O4 V2 Zn1 (I4_1/amd) was studied in DFT (PBEsol), where its a-axis lattice constant equals 5.848 Å, its c-axis lattice parameter equals 8.395 Å, its crystal density equals 5.350 g/cm³, its average nearest-neighbor distance equals 1.953 Å, its min. V–1NN distance equals 1.994 Å and its maximum first-shell V–neighbour separation r_max equals 2.019 Å. Measurements on it find a = 5.953, c = 8.374 Å (1.8 K, neutron powder diffraction). Measurements on O4 V2 Zn1 (spinel, Fd-3m) find a density of 5.17 g/cm³ (X-ray density).

C7H8O2Te (P-1) (-0.75% uniaxial strain along [010]) was studied in HSE06+D3, where its a-axis lattice constant equals 7.907 Å, its lattice constant b equals 7.962 Å, its c-axis lattice parameter equals 8.095 Å, its crystal density equals 2.111 g/cm³, its average nearest-neighbor distance equals 1.201 Å and its min. O–1NN distance equals 1.236 Å.

F3 P1 (Ama2) (pressurized to 8 GPa) was studied in HSE06+D3, where its a-axis lattice constant equals 7.017 Å, its lattice constant b equals 7.599 Å, its c-axis lattice parameter equals 3.732 Å, its crystal density equals 2.936 g/cm³, its average nearest-neighbor distance equals 1.575 Å and its min. P–1NN distance equals 1.573 Å.

Within DFT (PBEsol), PtCoGa (C2/m) is found to have an a-axis lattice constant of 8.160 Å, a lattice constant b of 3.781 Å, a c-axis lattice parameter of 5.224 Å, a crystal density of 13.70 g/cm³, an average nearest-neighbor distance of 2.560 Å and a conventional-cell β of 103.1 °.

Within r2SCAN meta-GGA, Ga5 In1 P2 Sb4 (P3m1) (pressurized to 1 GPa) (remark: doubtful: the cell may not be fully relaxed) is found to have an a-axis lattice constant of 4.190 Å, a crystal density of 5.294 g/cm³, an average nearest-neighbor distance of 2.528 Å and a volumetric strain of -1.561 %.

Within r2SCAN meta-GGA, Co2 Ir1 Ru1 Si4 (Pmmm) is found to have an a-axis lattice constant of 3.252 Å, a lattice constant b of 3.800 Å, a c-axis lattice parameter of 7.612 Å, a crystal density of 9.240 g/cm³, an average nearest-neighbor distance of 2.488 Å and a min. Si–1NN distance of 2.483 Å.

As1 Bi1 Pd6 (R-3m) (+1.5% strain applied along the [0001] axis) was studied in r2SCAN meta-GGA, where its a-axis lattice constant equals 4.522 Å, its c-axis lattice parameter equals 22.36 Å, its crystal density equals 11.61 g/cm³, its average nearest-neighbor distance equals 2.641 Å, its min. As–1NN distance equals 2.506 Å and its maximum first-shell As–neighbour separation r_max equals 2.708 Å.

C3 Fe17 Y2 (R-3m) was studied in DFT (PBE), where its a-axis lattice constant equals 8.610 Å and its c-axis lattice parameter equals 12.49 Å.

Within r2SCAN+D3(BJ), C12H12N2Te2 (P-1) (pressurized to 1 GPa) is found to have an a-axis lattice constant of 6.554 Å, a lattice constant b of 7.273 Å, a c-axis lattice parameter of 7.495 Å, a crystal density of 2.484 g/cm³, an average nearest-neighbor distance of 1.216 Å and a min. C–1NN distance of 1.080 Å.

Au1 Bi1 Pb1 (P3m1) (+1% (0001) biaxial strain) was studied in r2SCAN meta-GGA, where its a-axis lattice constant equals 4.526 Å, its c-axis lattice parameter equals 5.039 Å, its crystal density equals 11.39 g/cm³, its average nearest-neighbor distance equals 2.869 Å, its min. Au–1NN distance equals 2.832 Å and its maximum first-shell Au–neighbour separation r_max equals 2.944 Å.

Within DFT (PBEsol), Co1 Er1 Ir4 (Cmmm) (pressurized to 10 GPa) is found to have an a-axis lattice constant of 5.211 Å, a lattice constant b of 8.472 Å, a c-axis lattice parameter of 4.178 Å, a crystal density of 17.92 g/cm³, an average nearest-neighbor distance of 2.535 Å and a ⟨d⟩ from the Er site to its 18 NNs of 3.159 Å.

Au4 Ca2 Ga1 Ge3 (P-4m2) (+0.5% strain applied along the [001] axis) was studied in r2SCAN meta-GGA, where its a-axis lattice constant equals 4.311 Å, its c-axis lattice parameter equals 10.96 Å, its crystal density equals 9.417 g/cm³, its average nearest-neighbor distance equals 2.699 Å, its min. Ca–1NN distance equals 3.264 Å and its maximum first-shell Ca–neighbour separation r_max equals 3.557 Å.

Within HSE06 hybrid DFT, La6AgAuO12 (C2/m) is found to have an a-axis lattice constant of 7.916 Å, a lattice constant b of 11.47 Å, a c-axis lattice parameter of 7.180 Å, a crystal density of 7.157 g/cm³, an average nearest-neighbor distance of 2.171 Å and a conventional-cell β of 108.8 °.

Within r2SCAN meta-GGA, Fe1 Ni2 Ta1 (Amm2) is found to have an a-axis lattice constant of 4.248 Å, a lattice constant b of 5.106 Å, a c-axis lattice parameter of 9.039 Å, a crystal density of 12.00 g/cm³, an average nearest-neighbor distance of 2.496 Å and a shortest interatomic distance involving Ni of 2.470 Å.

Within r2SCAN meta-GGA, Co1 Fe3 Ni6 Pd2 (P4mm) (+0.5% (110) biaxial strain) is found to have an a-axis lattice constant of 3.631 Å, a c-axis lattice parameter of 10.72 Å, a crystal density of 9.297 g/cm³, an average nearest-neighbor distance of 2.498 Å, a min. Pd–1NN distance of 2.557 Å and a maximum first-shell Pd–neighbour separation r_max of 2.682 Å.

Cu2 Hg1 S2 Te2 Zr1 (C2) (-2.25% strain applied along the [001] axis) was studied in HSE06 hybrid DFT, where its a-axis lattice constant equals 13.19 Å, its lattice constant b equals 5.963 Å, its c-axis lattice parameter equals 5.787 Å, its crystal density equals 5.968 g/cm³, its average nearest-neighbor distance equals 2.454 Å and its min. S–1NN distance equals 2.325 Å.

Hg1 In1 Pd1 Pt1 (Pmmm) was studied in r2SCAN meta-GGA (remark: doubtful), where its a-axis lattice constant equals 3.707 Å, its lattice constant b equals 4.330 Å and its c-axis lattice parameter equals 4.395 Å.

MoSi2-type Ti2Pd (I4/mmm) was studied in r2SCAN meta-GGA, where its a-axis lattice constant equals 3.104 Å, its c-axis lattice parameter equals 9.946 Å, its crystal density equals 7.008 g/cm³, its average nearest-neighbor distance equals 2.735 Å, its min. Pd–1NN distance equals 2.735 Å and its maximum first-shell Pd–neighbour separation r_max equals 2.735 Å. Measurements on it find a = 3.09, c = 10.054 Å (X-ray powder diffraction).

Within r2SCAN meta-GGA, Mn1 Sn6 (Cmcm) (pressurized to 1 GPa) is found to have an a-axis lattice constant of 8.973 Å, a lattice constant b of 6.722 Å, a c-axis lattice parameter of 11.62 Å, a crystal density of 7.272 g/cm³, an average nearest-neighbor distance of 2.897 Å and a min. Mn–1NN distance of 2.812 Å.

Within r2SCAN meta-GGA, As1 Ni1 Ta2 (P2_1/m) is found to have an a-axis lattice constant of 5.120 Å, a lattice constant b of 3.580 Å, a c-axis lattice parameter of 7.051 Å, a crystal density of 13.54 g/cm³, an average nearest-neighbor distance of 2.435 Å and a conventional-cell β of 109.9 °.

Within HSE06 hybrid DFT, chalcopyrite CuBSe2 (I-42d) (-3% (001) biaxial strain) is found to have an a-axis lattice constant of 5.163 Å, a c-axis lattice parameter of 9.880 Å, a crystal density of 5.859 g/cm³, an average nearest-neighbor distance of 2.140 Å, a min. Se–1NN distance of 2.068 Å and a maximum first-shell Se–neighbour separation r_max of 2.068 Å.

Within r2SCAN meta-GGA, Ni3 Pb4 Pd1 Pt4 (I4mm) (+1.5% (100) biaxial strain) is found to have an a-axis lattice constant of 5.628 Å, a c-axis lattice parameter of 13.54 Å, a crystal density of 14.66 g/cm³, an average nearest-neighbor distance of 2.679 Å, a min. Pb–1NN distance of 2.733 Å and a maximum first-shell Pb–neighbour separation r_max of 3.084 Å.

Ca1 Fe1 Si2 (Cmcm) (pressurized to 10 GPa) was studied in DFT (PBEsol), where its a-axis lattice constant equals 3.930 Å, its lattice constant b equals 16.44 Å, its c-axis lattice parameter equals 3.760 Å, its crystal density equals 4.157 g/cm³, its average nearest-neighbor distance equals 2.403 Å and its min. Fe–1NN distance equals 2.219 Å.

Hf3NbC2Si2 (P3m1) (+3% uniaxial strain along [1-100]) was studied in r2SCAN meta-GGA, where its a-axis lattice constant equals 3.312 Å, its c-axis lattice parameter equals 13.03 Å, its crystal density equals 9.699 g/cm³, its average nearest-neighbor distance equals 2.373 Å, its min. Si–1NN distance equals 2.689 Å and its maximum first-shell Si–neighbour separation r_max equals 2.790 Å.